compound, space group, system, method, remark, result, expt.
tetragonal MgGeN₂ (magnesium germanium nitride), "I4̄2d, tetragonal", "(110)-oriented surface, 10.0 Å film", DFT-HSE06, -, computed min. direct gap 3.224 eV, "MgGeN2 (Pna21): band gap 4.28 eV (film, optical transmittance)"
rhombohedral Rb1 Sc1 Te2, "R3̄m, rhombohedral", -, HISS, -, computed min. direct gap 2.675 eV; harmonic average of the effective mass of holes over crystal directions 0.320 m_e, -
orthorhombic Si3 Sn1(010), "Imm2, orthorhombic", "6.6 Å film, hydrogen-capped", DFT (LDA), -, computed min. direct gap 0.720 eV, -
orthorhombic N2 O1 Ti2(010), "Cmc2₁, orthorhombic", 6.0 Å film, N12-SX, -, computed min. direct gap 3.377 eV, -
BaRh2Sb, R-3m, "(11-20) surface, 9.0 Å film", DFT-HSE06, doubtful, computed min. direct gap 0.543 eV, -
InAlPAs, Pmm2, "(100) surface, 10.2 Å film", DFT-HSE06, -, computed min. direct gap 1.969 eV, -
monoclinic Al1 Ga5 N3 Sb3(010), "Cm, monoclinic", 11.1 Å film, r2SCAN+D3(BJ)+SOC, -, computed min. direct gap 1.373 eV, -
rhombohedral Al1 Ga3 P3 Sb1(112̄0), "R3m, rhombohedral", 6.0 Å film, DFT-r2SCAN, -, computed min. direct gap 0.491 eV, -
Na2ZnPH, P21/m, -, DFT-r2SCAN, -, computed min. direct gap 2.060 eV, -
monoclinic Al5 Ga2 N7, "C2/m, monoclinic", -, HSE12s, -, computed min. direct gap 4.873 eV, -
monoclinic Bi1 Ga1 Sb2 Te6, "Cm, monoclinic", "sheet, 1 layer", HSE03, -, computed min. direct gap 0.780 eV, -
orthorhombic Ge2 S1 Te1, "Pmc2₁, orthorhombic", -, HISS, -, computed min. direct gap 1.255 eV; harmonic average of the effective mass of holes over crystal directions 0.566 m_e, -
monoclinic Al2 Ga1 P1 Sb2(010), "Cm, monoclinic", 10.5 Å film, HSEsol, -, computed min. direct gap 1.470 eV, -
triclinic B1 O3 Sb1, "P1̄, triclinic", "sheet, 2 layers", HSE03, -, computed min. direct gap 4.664 eV, -
tetragonal H1 N1 Sr1(110), "I4mm, tetragonal", 13.2 Å film, rev-vdW-DF2, -, computed min. direct gap 0.721 eV, -
triclinic Hg1 O3 V1, "P1̄, triclinic", "sheet, 2 layers", DFT (LDA), -, computed min. direct gap 2.169 eV, -
tetragonal K1 La1 Na1 Nb1 O5, "P4/nmm, tetragonal", -, r2SCAN+rVV10, -, computed min. direct gap 4.066 eV, -
CsRbTe3, Cmc21, "(110) surface, 20.5 Å film", DFT-HSE06, -, computed min. direct gap 1.452 eV, -
tetragonal Cu1 F1 Se1 Sr1(100), "P4/nmm, tetragonal", 4.0 Å film, DFT-HSE06, -, computed min. direct gap 1.873 eV, "Cu1 F1 Se1 Sr1 (P4/nmm): band gap 2.8 eV (film, UV-vis-NIR optical transmission)"
NaScGe2O6, C2/c, "(001) surface, 10.7 Å film", DFT-HSE06, -, computed min. direct gap 3.421 eV, -
orthorhombic Ni1 Pt2 Si3 Ti3(010), "Imm2, orthorhombic", 12.2 Å film, HISS, -, computed min. direct gap 0.785 eV, -
tetragonal Al1 Bi1 O6 Sr2(100), "I4/m, tetragonal", 11.1 Å film, DFT-HSE06, -, computed min. direct gap 1.712 eV, -
monoclinic Cd1 Ge2 O6 Sn1(001), "C2/c, monoclinic", 5.3 Å film, HISS, -, computed min. direct gap 3.947 eV, -
tetragonal Ba2 Se1 Te1(110), "P4/mmm, tetragonal", 13.5 Å film, HISS+SOC, -, computed min. direct gap 2.564 eV, -